Calculated properties

* orthorhombic La₉Ni₅O₁₉ [Fmm2, No. 42]: r2SCAN+U atomic volume 14.3 Å3/atom
* monoclinic CrSn₃P₄ [C2/m, No. 12]: r2SCAN+rVV10 atomic volume 22.1 Å3/atom
* monoclinic titanium(IV) oxide [C2, No. 5]: r2SCAN atomic volume 14.1 Å3/atom; vs expt.: TiO2 (P42/mnm): volume = 10.39 Å³/atom (diffraction)
* orthorhombic molybdenum hemicarbide [Pnnm, No. 58]: r2SCAN atomic volume 12.4 Å3/atom
* tetragonal Sc₃Ge₂ [P4/mbm, No. 127]: r2SCAN atomic volume 20.0 Å3/atom
* orthorhombic NiCoTe₃ [Imma, No. 74]: r2SCAN+rVV10 atomic volume 21.9 Å3/atom
* Hg2Cd3Se5 [Cmc21]: r2SCAN+rVV10 atomic volume 28.6 Å3/atom
* hexagonal V₃PtC₂ [P6₃/mmc, No. 194]: r2SCAN atomic volume 10.8 Å3/atom
* CsSr4YAs4 [P21/m]: r2SCAN atomic volume 36.5 Å3/atom
* orthorhombic Sr₃CoNbN₄ [P2₁2₁2₁, No. 19]: r2SCAN atomic volume 17.7 Å3/atom
* orthorhombic La₂PdSiO₆ [Pnma, No. 62]: r2SCAN+rVV10 atomic volume 13.6 Å3/atom
* monoclinic BaPbCr₂O₅ [P2₁/m, No. 11]: r2SCAN+U atomic volume 13.7 Å3/atom